{"compound": "SrAsH", "space_group": "R3m", "system": "+1.5% biaxial strain in the (0001) plane", "method": "HSE06", "strain along the (0001) plane normal [%]": -1.130}
{"compound": "Ti2PtSiGe", "space_group": "Immm", "method": "PBEsol", "modulus of rigidity (Hill average) [GPa]": 93.18, "Young's modulus (Voigt–Reuss–Hill average) [GPa]": 236.8, "highest Γ-point phonon frequency of the simulation cell [1/cm]": 481.9, "energy relative to the ordered Pmc21 structure [meV per atom]": -3.080, "Poisson's ratio νH in the Hill approximation": 0.271, "polycrystalline longitudinal sound velocity [km s⁻¹]": 5.838}
{"compound": "AgBC4N4 (silver tetracyanoborate)", "space_group": "P-43m", "system": "-1.6% axial strain in the [001] direction", "method": "MACE-MPA-0 (machine-learned potential)", "strain-induced change in total energy [meV per atom]": 0.144, "axial stress under uniaxial loading (tensile positive) [GPa]": -0.151}
{"compound": "MnZn2", "space_group": "P4/mmm", "method": "PBEsol", "remark": "not the ground state", "C12 [GPa]": 11.57, "C13 [GPa]": 65.37, "C33 [GPa]": 163.1, "C44 [GPa]": 67.90, "largest local magnetic moment (spin contribution) [μ_B]": 2.792, "Poisson's ratio νH in the Hill approximation": 0.289}
{"compound": "MgSnSe2", "space_group": "P4/mmm", "system": "in the unit cell of MgPbSe2", "method": "WC", "density of states N(E) averaged over approximately EF ± 0.2 eV [states/eV per atom]": 0.066}
{"compound": "Nb4Au", "space_group": "Fmmm", "method": "r2SCAN", "cell parameter a [Å]": 3.439, "unit-cell edge length b [Å]": 4.403, "cell length c [Å]": 23.43, "crystal density [g/cm³]": 10.64, "average nearest-neighbor distance ⟨dNN⟩ [Å]": 2.794, "minimum distance from Au to its nearest neighbors [Å]": 2.794}
{"compound": "TiVN2", "space_group": "R-3m", "system": "-2.25% biaxial strain in the (0001) plane, other dimensions held", "method": "PBEsol+DMFT", "largest screened d-shell local moment in the paramagnetic phase [μ_B]": 0.516, "largest instantaneous d-shell moment m_inst [μ_B]": 1.837, "effective mass enhancement": 1.533}
{"compound": "Y2Ga4ScAlN8", "space_group": "Amm2", "method": "HSE06", "maximum distance from Sc to its first-shell neighbors [Å]": 2.103}
{"compound": "hexagonal iron monogermanide", "method": "LDA", "density of states N(E) averaged over approximately EF ± 0.2 eV [states/eV per atom]": 0.850, "spin polarisation in the vicinity of the Fermi level [%]": -63.89, "largest local magnetic moment (spin contribution) [μ_B]": 1.194, "expt.": "ordered moment = 1.6 μB (single crystal, for Fe, 4.2 K, single-crystal neutron diffraction)"}
{"compound": "KBa2O6Cl", "space_group": "R-3m", "method": "r2SCAN", "formation energy from the elements [eV atom⁻¹]": -1.41}
{"compound": "Ga2AlAs2Sb", "space_group": "P3m1", "method": "M06-SX", "calculated Eg^dir [eV]": 0.430}
{"compound": "TaRhCoZn", "space_group": "F-43m", "system": "+1.2% biaxial strain in the (110) plane", "method": "PBEsol", "average volume per atom [Å^3/atom]": 13.7}